First-principles data

Sc-Zr compound ScZr [No. 156], neutral scandium vacancy (VSc) (site 2 of 5), supercell of 40 atoms; rSCAN; density of states within about 0.4 eV of the Fermi energy 1.325 states/eV per atom
TaFePtNi [P4mm]; DFT (PBEsol); density of states within about 0.4 eV of the Fermi energy 0.940 states/eV per atom; spin polarization P close to the Fermi level -39.78 %; maximum local spin moment 2.908 Bohr magnetons
fcc Co; DFT (LDA); density of states within about 0.4 eV of the Fermi energy 1.231 states/eV per atom; spin polarization P close to the Fermi level -58.74 %; maximum local spin moment 1.654 Bohr magnetons [experimental value: Co (cubic close-packed (fcc), nanocrystalline, Fm-3m): ordered moment 1.8 μB (film, 21.6 nm, for Co, 300 K, SQUID magnetometry)]
δ-TiH2 [Fm-3m], neutral Ti vacancy, 48-atom cell; DFT (PBEsol); density of states within about 0.4 eV of the Fermi energy 0.406 states/eV per atom
MgAu2PbSn2 [R3m], Ge substituting for Sn (3-fold site), 25% Ge; DFT (r2SCAN); density of states within about 0.4 eV of the Fermi energy 0.386 states/eV per atom
1T-TiS2, phosphorus-for-sulfur substitution (PS), biaxial ε∥ = +1.5% on (0001), doping level 1/18; PBE+D3(BJ); density of states within about 0.4 eV of the Fermi energy 0.226 states/eV per atom
gallium telluride (Ga3Te4) [No. 227], zinc-for-gallium substitution (ZnGa) (4-fold site), Zn doping level: 16.7%; DFT (PBE); density of states within about 0.4 eV of the Fermi energy 0.267 states/eV per atom
TaMoCN [No. 156], antimony-for-tantalum substitution (SbTa) (site 3 of 3), Sb doping level: 16.7%; SCAN; density of states within about 0.4 eV of the Fermi energy 0.375 states/eV per atom
Hf2Au [I4/mmm], Nb substituting for Hf, 10% Nb; DFT (PBEsol); density of states within about 0.4 eV of the Fermi energy 0.575 states/eV per atom
ZrTiN2 [R-3m], Hf substituting for Ti, 12.5% Hf; DFT (r2SCAN); density of states within about 0.4 eV of the Fermi energy 0.361 states/eV per atom
Si2CGe [No. 8], ε_biaxial = +2%, strain plane (10-10) in the ordered-cell basis; DFT (LDA); density of states within about 0.4 eV of the Fermi energy 0.231 states/eV per atom
molybdenum rhenium sulfide (MoReS4), two-dimensional crystal; DFT (PBE); density of states within about 0.4 eV of the Fermi energy 0.439 states/eV per atom
W-Mo compound WMo [No. 12]; DFT (r2SCAN); density of states within about 0.4 eV of the Fermi energy 0.516 states/eV per atom
tetragonal FeTe [No. 129], neutral iron interstitial (Fe_i), supercell of 32 atoms; r2SCAN+rVV10; density of states within about 0.4 eV of the Fermi energy 0.548 states/eV per atom; spin polarization P close to the Fermi level -1.27 %; total magnetic moment per cell 45.49 Bohr magnetons; maximum local spin moment 2.872 Bohr magnetons
tantalum niobium nitride (TaNb7N8) [No. 42], neutral nitrogen vacancy (VN) (site 3 of 3), supercell of 32 atoms; DFT (r2SCAN) (remark: doubtful); density of states within about 0.4 eV of the Fermi energy 0.199 states/eV per atom
WSiC2 [No. 186], neutral tungsten vacancy (VW), supercell of 32 atoms; DFT (PBE); density of states within about 0.4 eV of the Fermi energy 0.356 states/eV per atom
L21 Co2MnSi, indium-for-silicon substitution (InSi), site fraction 1/8; DFT (PBEsol); density of states within about 0.4 eV of the Fermi energy 0.403 states/eV per atom; total magnetic moment per cell 39 Bohr magnetons; maximum local spin moment 2.879 Bohr magnetons
B20 MnSi [No. 198], neutral silicon vacancy (VSi), supercell of 32 atoms; DFT (PBEsol); density of states within about 0.4 eV of the Fermi energy 0.804 states/eV per atom; spin polarization P close to the Fermi level -17.29 %; total magnetic moment per cell 17.16 Bohr magnetons; maximum local spin moment 1.788 Bohr magnetons
Nb-V-Ga compound NbV5Ga2 [No. 115]; BLYP; density of states within about 0.4 eV of the Fermi energy 1.380 states/eV per atom
In3Al3N4P2 [No. 156], neutral indium vacancy (VIn) (site 2 of 3), supercell of 36 atoms; DFT (PBE); density of states within about 0.4 eV of the Fermi energy 0.116 states/eV per atom
niobium molybdenum sulfide (NbMoS4) [No. 187], antimony-for-niobium substitution (SbNb), biaxial ε∥ = +3% on (0001), doping level 1/4; optB88-vdW; density of states within about 0.4 eV of the Fermi energy 0.238 states/eV per atom
C49 HfSi2 [No. 63], zirconium-for-hafnium substitution (ZrHf), Zr doping level: 10%; DFT (PBEsol); density of states within about 0.4 eV of the Fermi energy 0.247 states/eV per atom
CsCl-type SiCo [No. 221]; DFT (PBE) (remark: doubtful); density of states within about 0.4 eV of the Fermi energy 0.631 states/eV per atom; spin polarization P close to the Fermi level -39.04 %
hafnium titanium nitride (HfTi5N6) [No. 2], oxygen-for-nitrogen substitution (ON) (next to 2 Hf and 4 Ti), site fraction 1/12; RPBE; density of states within about 0.4 eV of the Fermi energy 0.411 states/eV per atom